| Crystal | Symmetry | System | Functional | Remark | Result | experiment |
|---|---|---|---|---|---|---|
| Co₅CuAl₆ | Cmmm | - | HSE | doubtful | volume per atom 12.0 Å^3/atom | - |
| Pt₃Te₂ | R32 | - | WC | doubtful: it includes the strain energy of another functional's geometry | E_f -0.25 eV/atom | - |
| PuTl₃ | Pm3̄m | +4.5% biaxial strain in (111), no Poisson relaxation | GGA-PBEsol | doubtful | energy relative to the unstrained structure 37.73 meV/atom | - |
| PdNb₂O₆ | C2/m | - | HSE | doubtful: a missing or small moment may come from starting with too little spin, or none | calculated min. direct gap 2.096 eV | - |
| FeSnPb₂O₆ | R3̄ | 100% unlike-species pairs, R3̄ ordering | rVV10 | doubtful | ω_max(Γ) of the simulation cell 596.1 cm-1; ΔE relative to the R3 configuration 0.389 meV/atom | - |
| YNi3B2 | P6/mmm | on the lattice of YRh3B2 | GGA-PBEsol | - | stiffness matrix element C33 143.0 GPa; stiffness matrix element C44 72.99 GPa; largest atomic spin magnetic moment 0.000 Bohr magnetons; Voigt-Reuss-Hill Poisson ratio ν_VRH 0.251; isotropic aggregate V_P 5.048 km s⁻¹; polycrystalline shear wave velocity 2.910 km s⁻¹ | - |
| Fe₂CoNiGe₈ | Immm | (010) plane strained biaxially by +0.8% | GGA-PBEsol | - | DOS within ~0.4 eV of E_F 0.395 states/eV per atom; spin polarisation in the vicinity of the Fermi level 21.25 %; largest atomic spin magnetic moment 0.654 Bohr magnetons; energy relative to the unstrained structure 2.026 meV/atom; average in-plane stress (tensile positive) 2.372 GPa | - |
| TaCo₂B | P2₁/c | - | MACE-MPA-0 (machine-learned potential) | - | volume per atom 10.8 Å^3/atom | - |
| NbMo₂Se₄Te₂ | P6̄m2 | - | TM | - | DOS within ~0.2 eV of E_F 0.386 states/eV per atom; spin polarisation in the vicinity of the Fermi level -1.32 %; largest atomic spin magnetic moment 0.291 Bohr magnetons | - |
| Mn₂Fe₂PtNi₃ | I4mm | - | WC | - | net magnetic moment μ 1.36 μB per atom | - |
| Ti4Co8Sn3Si | R-3m | - | GGA-PBEsol | - | DOS within ~0.4 eV of E_F 0.597 states/eV per atom; largest atomic spin magnetic moment 1.032 Bohr magnetons | - |
| Na₂ZnSnCl₆ | R3 | - | PET-OMat-S (machine-learned potential) | without LO-TO splitting | maximum zone-center phonon frequency (no LO-TO splitting) 251 cm-1 | - |
| AuCl₃ (gold trichloride) | P2₁/c | - | TASK | - | calculated min. direct gap 1.682 eV | - |
| Ag₂ZnSnS₄ (silver zinc tin sulfide) | C2 | - | WC | - | volume per atom 22.7 Å^3/atom | - |
| FeMn₂S₄ | C2/m | - | HSE | doubtful: the cell isn't fully relaxed | volume per atom 16.9 Å^3/atom | - |
| AgCdAlTe₃ | Cm | - | r²SCAN | - | volume per atom 32.2 Å^3/atom | - |
| MnFe₄Pd₂Ni | P4/mmm | - | PET-OMat-S (machine-learned potential) | - | volume per atom 12.5 Å^3/atom | - |
| zircon-type lutetium orthovanadate | - | (001) plane strained biaxially by +3% | HSE12s | - | calculated E_g 4.88 eV | unstrained LuVO4 (I41/amd): band gap = 3.76 eV (optical absorption) |
| matlockite-type bismuthyl iodide | - | - | r2SCAN+D3(BJ) | - | volume per atom 24.6 Å^3/atom | volume = 24.34 Å³/atom (295 K, diffraction) |
| MoRh₆Sn | P4/mmm | (001) plane strained biaxially by +1% | SevenNet-0 (machine-learned potential) | - | energy relative to the unstrained structure 1.926 meV/atom; average in-plane stress (tensile positive) 1.996 GPa | - |
| Pd₂AuIn | P4/mmm | - | rSCAN | doubtful: it includes the strain energy of another functional's geometry | E_f -0.48 eV/atom | - |
| ZrS | P63mc | - | MS0 | - | volume per atom 21.8 Å^3/atom | ZrS (P4/nmm): volume = 19.88 Å³/atom (diffraction) |
| NiPdSe₂ | Pnnm | - | LDA | - | DOS within ~0.2 eV of E_F 0.557 states/eV per atom | - |
| Na₂InGaSe₄ | I4̄ | - | OFR2 | - | volume per atom 27.9 Å^3/atom | - |